Calculated properties

- BeO, neutral O vacancy, wurtzite, charge 0: RPA+ on HSE06's orbitals (remark: this method missed its lab check) formation energy E_f for μ = ½E(isolated O₂) 8.03 eV
- monoclinic ZrO2 [P21/c], Cl on O's site next to interstitial F: HSE06 (remark: F_i can rearrange into a lower defect) E_bind ((Cl_O–Fᵢ)× formed from Cl_O• + Fᵢ′, positive means attraction) 0.83 eV, E_bind ((Cl_O–Fᵢ)′ formed from Cl_O× + Fᵢ′, positive means attraction) 0.71 eV
- (H3O)2MgZr2(SO4)6·2H2O [P1]: r²SCAN+rVV10 ΔHf -1.69 eV atom⁻¹
- B1 MgS, self-localized electron: r²SCAN (remark: no self-trapped carrier was found) energy gain upon self-trapping 0.00 eV
- La2MgIn8 [P4/mmm], (001) surface, ending in half a plane of Mg over 2 In: r²SCAN surface relaxation Δz of the outer Mg atoms (relative to the slab center, outward positive) -0.20 Å
- PdB2S4O16 [P-1]: HSE06 theoretical Eg (monolayer) 4.09 eV
- Sr₀.₈₇₅Ba₀.₁₂₅Gd₂O₄ [Pnma], random solid solution: HSE06 theoretical band gap Eg 5.02 eV
- (100)-oriented SrTiO₃ surface [P4mm], terminated by SrO over TiO₂, from the bulk band edges: HSE06 E_vac − E_VBM 4.34 eV; vs measured: SrTiO3 (cubic perovskite, Pm-3m): ionisation energy 7.5 eV ((001) face, photoelectron spectroscopy)
- (100)-oriented TmNiC₂ surface [Amm2], terminated by Tm over NiC₂: r²SCAN workfunction 3.90 eV
- defect chalcopyrite ZnGa₂S₄, Zn-on-Ga antisite, crystallographic site 2b, atomic coordinates (0, 0, 0.5): r²SCAN with HSE06 band edges (remark: further charges may be stable) (0/−) CTL above the VBM 0.74 eV, (0/−) CTL below the CBM 2.80 eV
- hexagonal La₂O₃ [P3̄m1], H hopping between interstitial positions, +1 charge state: HSE06 (0 0 1) in-plane migration barrier 0.51 eV
- B₆As [R3̄m], B vacancy defect, 18h position, fractional coordinates 0.1, 0.9, 0.38: r²SCAN with HSE06 band edges (remark: further charges may be stable) luminescence band width at 300 K for capture of a hole by the defect with charge -1 0.33 eV
- (100)-oriented Ni₂TiIn surface [Fm3̄m], terminated by half a layer of Ni over TiIn: r²SCAN surface relaxation Δz of the outer Ni atoms (relative to the slab center, outward positive) -0.20 Å
- (010)-oriented Hg₃CdTe₄ surface [Pmn2₁], terminated by Hg₂Te₂ over HgCdTe₂: r²SCAN+rVV10 mean tensile surface stress (τ11 + τ22)/2 0.3 N/m
- LuMn4Al8 [I4/mmm], Al and Mn on each other's sites, charge: 0: r²SCAN antisite pair formation energy (nearby sites) 0.88 eV
- Cs₃Tb₂DyS₆ [C2/m], Zr at the Dy position: r²SCAN+rVV10 with HSE06 band edges (remark: further charges may be stable) luminescence band width at 300 K for capture of a hole by the defect with charge 0 0.34 eV
- (102)-oriented kesterite Cu₂BeSnSe₄ surface, terminated by 2 Se over Cu₂BeSnSe, from the bulk band edges: HSE06 electron affinity (EA) 4.57 eV
- (001)-oriented La₂Y₃Pd₂ surface [C2/m], terminated by Y over Pd: r²SCAN surface relaxation Δz of the outer Y atoms (relative to the slab center, outward positive) -0.28 Å
- CaFe2O4-type BaLa₂O₄, self-trapped hole polaron: r²SCAN energy gain upon self-trapping 0.44 eV, level position above the VBM 1.20 eV, lattice distortion energy 0.76 eV, migration barrier 0.07 eV
- (110)-oriented MgCd₂S₃ surface [Cmc2₁], terminated by MgCdS₂ over Cd₂S₂, from the bulk band edges: HSE06 electron affinity (EA) 3.93 eV
- BaAl(BO3)F2 [P-62c], Be on B's site: r²SCAN with HSE06 band edges (remark: further charges may be stable) (0/−) CTL above the VBM 1.60 eV, (0/−) CTL below the CBM 6.70 eV
- (110)-oriented CuZnF₄ surface [C2/c], terminated by F over half a layer of Cu and F, from the bulk band edges: r²SCAN E_vac − E_VBM 7.46 eV
- L12 TaRh3 [Pm-3m], (110) surface, ending in half a plane of Rh over TaRh: r²SCAN workfunction 4.26 eV
- (101)-oriented CaBe2Ge2-type YIr₂Si₂ surface, terminated by IrSi over IrSi and IrSi and, on the other side, terminated by 2 Y over IrSi: r²SCAN avg. surface energy γs 1.95 J/m^2, tensile surface stress averaged over both faces and all in-plane directions 1.4 N/m